Simulation summary

According to DFT (PBEsol), a (10-10) slab of Al2Cu (P-3m1) (10.0 Å slab) (remark: doubtful: it includes the strain energy of another functional's geometry) has a surface formation energy of 1.4 J/m².

According to HSE06@PBE, alpha-Si3N4 (P31c) has a theoretical largest energy gap near the Fermi level of 6.098 eV and a theoretical HOMO-LUMO gap of 6.098 eV. As measured, it has an optical gap of 5.6 eV (powder, diffuse reflectance edge).

According to AM05, TiGeSi2N4O2 (P1) has a V/N of 14 Å^3/atom.

According to revPBE, MnCo2Pd (P4mm) has a net magnetic moment μ of 1.8 μ_B/atom.

At the DFT-LDA level, Te incorporated on the Se sublattice (Te_Se) in hexagonal CdSe (1-in-18 replacement) (remark: doubtful: it includes the strain energy of another functional's geometry) shows a substitutional energy of 0.5 eV.

According to hybrid DFT (HSE06), a (110) slab of 3C-SiC (F-43m) (6.2 Å thick hydrogen-passivated film) has a theoretical bandgap energy of 3.4 eV. When bulk SiC (β (cubic, 3C), F-43m) is measured, the band gap is 2.3 eV.

According to PBE+D3(BJ), vanadium incorporated on the Sn sublattice in TiSnS4 (P3m1) (1-in-4 replacement) has a theoretical HOMO-LUMO gap of 0.000 eV.

At the DFT (PBE) level, BaGa5 (P6/mmm) (remark: doubtful) shows a density of states within about 0.4 eV of the Fermi energy of 0.451 states/eV per atom.

At the WC level, the (11-20) surface of Li2TaNbO6 (R-3) (10.4 Å film) shows an E_vac − E_VBM of 6.8 eV.

According to DFT (PBEsol), LiBeBO3 (P-1) has a V/N of 8 Å^3/atom. In experiments on it, the volume is 8.54 Å³/atom (293 K, diffraction).

According to DFT-LDA, SnSiS2Se2 (C2) (remark: doubtful) has a CBM effective mass of 0.66 m_e.

At the r2SCAN+D3(BJ)-ATM level, a (010) slab of ScCu3In2O6 (C2/m) (4.9 Å slab) shows an E_vac − E_VBM of 4.5 eV.

According to MACE-MPA-0 (machine-learned potential), a neutral Al-on-In antisite (site 2 of 3) in In3AlO6 (R3) (40-atom cell, from the pure elements) has an energy of formation of -3.0 eV.

At the r2SCAN+rVV10 level, the (010) surface of Ni2GeSi (Pmc21) (16.9 Å film) shows a WF of 4.4 eV.

At the DFT (PBEsol) level, a (001) slab of tetragonal LaNbO4 (11.7 Å slab) shows an electron affinity (EA) of 3.0 eV.

According to PBE0@PBE, a (001) thin film of GeO2 (with a thickness of about 11 Å) has a theoretical bandgap energy of 4.6 eV.

According to DFT (PBEsol), Cu incorporated on the Fe sublattice (Cu_Fe) (next to 4 Co, 4 Fe and 4 Pt) in Fe5CoPt2Ni2 (Pmm2) (x_Cu = 20%) has a unit-cell parameter a of 2.603 Å, a lattice constant b of 3.531 Å, a c lattice constant of 12.98 Å, an average distance from the dopant site to its 12 nearest neighbors of 2.579 Å and a volume change per atom of 0.067 %.

According to DFT (PBE), Be2Zn3CdTe6 (P1) has a directionally averaged hole effective mass (harmonic mean) of 0.248 m_e.

According to PW91, Sr2TiSnO6 (Fm-3m) (remark: doubtful: the cell and its end members may not have kept one structure) has a mixing enthalpy with respect to Pm-3m SrTiO3 and Pm-3m SrSnO3 of -2.337 meV/atom.

At the DFT-LDA level, Al incorporated on the Sn sublattice (Al_Sn) in Sn3SiGe4 (P-43m) (1-in-12 replacement) (remark: doubtful: it includes the strain energy of another functional's geometry) shows a substitutional energy of 0.0 eV.

According to DFT (PBEsol), HfZrAl2N4 (P2/m) has a density of states within about 0.4 eV of the Fermi energy of 0.230 states/eV per atom.

According to DFT (PBE), Ge2BiSb3Te8 (Pm) has a V/N of 31 Å^3/atom.

According to DFT (PBEsol), the (11-20) surface of Ba2PCl (R-3m) (9.2 Å film) has a surface formation energy of 0.6 J/m².

According to DFT (PBEsol), the (001) surface of GdGaO3 (C2/m) (17.3 Å film) has an average nearest-neighbor distance of 1.951 Å, a separation of the film's two opposite outermost atomic planes of 16.17 Å and a shortest nearest-neighbor distance of 1.776 Å.